Computed values

- GdCuGe (112̄0) [P6₃/mmc, hexagonal], 4.2 Å thick film: DFT-PBEsol (remark: doubtful) density of states within about 0.2 eV of the Fermi level 0.337 states/eV per atom, spin polarisation near the Fermi level -17.53 %
- AgPS (100) [Pnma, orthorhombic], 5.9 Å thick film: r2SCAN+rVV10 theoretical smallest direct gap 0.446 eV
- Zn3V2O8 [Cmce], Ag substituting for Zn (site 2 of 2), 1 in 6: r2SCAN+D3(BJ)-ATM net spin moment of the cell 1 μB, largest spin moment on one atom 0.475 μB
- SrBiVO₅ [P1̄, triclinic]: DD-r2SCANH theoretical widest gap near the Fermi level 5.178 eV, theoretical gap between filled and empty levels 5.178 eV
- NbPdSi [Pnma], (110) surface, 9.7 Å film: TM density of states within about 0.2 eV of the Fermi level 0.660 states/eV per atom
- MnPd10 [C2/m]: vdW-DF2 (remark: doubtful: it includes the strain energy of another functional's geometry) formation energy 0.0 eV/atom
- Au₆ZnGa [C2/m, monoclinic], neutral missing Au atom (v_Au) (next to 8 Au, 2 Ga and 2 Zn), 32-atom host supercell: DFT-PBEsol (remark: doubtful) density of states within about 0.4 eV of the Fermi level 0.279 states/eV per atom
- tetradymite-type Sb2SeTe2 [R-3m], Y substituting for Sb, 1 in 14: r2SCAN+rVV10 (remark: doubtful) theoretical widest gap near the Fermi level 0.466 eV, theoretical gap between filled and empty levels 0.466 eV [expt.: undoped Sb2SeTe2 (R-3m): band gap = 0.34 eV (296 K, optical transmission)]
- HgZn3S4 [Pm], neutral S vacancy (site 4 of 4), 32-atom cell: DFT-PBEsol theoretical widest gap near the Fermi level 2.032 eV, theoretical gap between filled and empty levels 2.032 eV
- VMo₃ (110) [Fm3̄m, cubic], 8.7 Å thick film: PET-OMat-S (machine-learned potential) surface energy 2.8 J/m2
- Rh₅Ge₂Si (100) [Pbam, orthorhombic], 5.4 Å thick film: r2SCAN+D3(BJ) density of states within about 0.2 eV of the Fermi level 0.844 states/eV per atom
- Ta₄Ru₂NiPdSn₄ [I4̄, tetragonal]: DFT-PBEsol formation energy -0.3 eV/atom